Computed values

Within EAM (force field), Pt4Au (space group C2/m) is found to have an average volume per atom of 15.5 Å^3/atom.
Within GGA-PBE, monoclinic Cu₂AlInW₄O₁₆ (space group C2) is found to have an average volume per atom of 11.5 Å^3/atom.
orthorhombic K₂AgBi (space group Cmcm) was studied in LDA, where its average volume per atom equals 32.7 Å^3/atom. Experiment gives K2AgBi (C2221) a volume of 35.01 Å³/atom (diffraction).
Within GGA-PBE, Pb2SnS2Te (space group C2) is found to have an average volume per atom of 29.7 Å^3/atom.
Within r²SCAN, Hf3SiO8 (space group Immm) is found to have an average volume per atom of 11.2 Å^3/atom.
Within GGA-PBE, Ni2Si (space group Fm-3m) is found to have an average volume per atom of 12.5 Å^3/atom. Measurements on Ni2Si (P63/mmc) find a volume of 10.51 Å³/atom (diffraction).
Ge3Sn2SiN8 (space group Pm) was studied in GGA-PBE, where its average volume per atom equals 13.6 Å^3/atom.
monoclinic Sc₃In₂AlN₆ (space group C2/m) was studied in SevenNet-0+D3(BJ) (machine-learned potential), where its average volume per atom equals 11.2 Å^3/atom.
hexagonal KSr₂AsI₂ (space group P6̄m2) was studied in PET-MAD-S 1.6 (machine-learned potential), where its average volume per atom equals 38.1 Å^3/atom.
Within GGA-PBE, PbSiGe2 (space group Cm) is found to have an average volume per atom of 27.0 Å^3/atom.
orthorhombic TiSiO₄ (space group Cmmm) was studied in GGA-PBE, where its average volume per atom equals 9.4 Å^3/atom.
monoclinic NbWS₄ (space group Cm) was studied in PBE+D3(BJ), where its average volume per atom equals 17.8 Å^3/atom.
monoclinic ordered Sn₀.₂₅Ge₀.₅Si₀.₂₅ (space group Cm) was studied in GFN1-xTB (tight binding), where its average volume per atom equals 25.5 Å^3/atom.
Within GGA-PBEsol, spinel CdRh₂O₄ is found to have an average volume per atom of 12.0 Å^3/atom.
C40 NbSi2 (space group P6222) was studied in PET-MAD-S 1.6 (machine-learned potential), where its average volume per atom equals 14.5 Å^3/atom. In experiments on it, the volume is 14.60 Å³/atom (diffraction).
Within GGA-PBEsol, rhombohedral Li₂Mg₄CoAu (space group R3̄m) is found to have an average volume per atom of 16.3 Å^3/atom.
Within LDA, rhombohedral KRbSn₂O₃ (space group R3̄m) is found to have an average volume per atom of 20.8 Å^3/atom.
Within GGA-PBEsol, hexagonal BaCuO₃ (space group P6₃/mmc) is found to have an average volume per atom of 13.4 Å^3/atom.
Within GGA-PBEsol, spinel CuTi₂S₄ is found to have an average volume per atom of 17.3 Å^3/atom. As measured, CuTi2S4 (Fd-3m) has a volume of 17.89 Å³/atom (293 K, diffraction).
triclinic HfZrBr₇Cl (space group P1) was studied in PBE+D3(BJ), where its average volume per atom equals 31.8 Å^3/atom.
tetragonal Sr₂HfTiO₆ (space group I4/m) was studied in PET-OMAD-S+D3(BJ) (machine-learned potential), where its average volume per atom equals 12.3 Å^3/atom.
Within GGA-PBEsol, BGaAlP3 (space group Imm2) is found to have an average volume per atom of 17.1 Å^3/atom.
orthorhombic WZrTe₄ (space group Pmn2₁) was studied in PBE+D3(BJ), where its average volume per atom equals 26.0 Å^3/atom.
Within PET-OMat-S (machine-learned potential), Ti2TaHfSi4 (space group Pmmm) is found to have an average volume per atom of 15.8 Å^3/atom.